| crystal | symmetry | system | method | remark | result | measured |
|---|---|---|---|---|---|---|
| manganese aluminum germanide MnAlGe | Pnma, No. 62 | - | HSEsol | - | calculated band gap 1.63 eV | MnAlGe (P4/nmm): band gap = 0 eV (metallic, no gap) |
| cesium potassium sulfide CsKS | P4/nmm, No. 129 | - | DFT-HSE06 | - | calculated smallest direct gap 3.272 eV | - |
| cesium potassium telluride CsKTe | F-43m, No. 216 | - | AFQMC | - | bulk modulus 13 GPa | - |
| ordered Ga0.5Al0.5P0.5Sb0.5 | Pmc21, No. 26 | fixed GaAlAsSb cell | DFT-PBEsol | doubtful: the gap is so narrow that the bands may be crossed or inverted | calculated smallest direct gap 0.117 eV | - |
| Mg2Sc2N2SO | I4/mmm, No. 139 | - | MACE-MPA-0 (machine-learned potential) | - | bulk modulus 163 GPa | - |
| intermetallic TaNbAu3 | Cmcm, No. 63 | - | DFT-PBEsol | - | formation energy -0.13 eV per atom | - |
| rhombohedral BaTiO3 | R3m, No. 160 | under uniaxial strain of +2.25% in the [11-20] direction, other dimensions fixed | DFT-PBEsol | - | energy relative to the unstrained cell 4.980 meV/atom; uniaxial stress, positive in tension 5.386 GPa | - |
| Zr3Pt2RuZn3 | P-62m | - | DFT-HSE06 | - | calculated band gap 0.00 eV | - |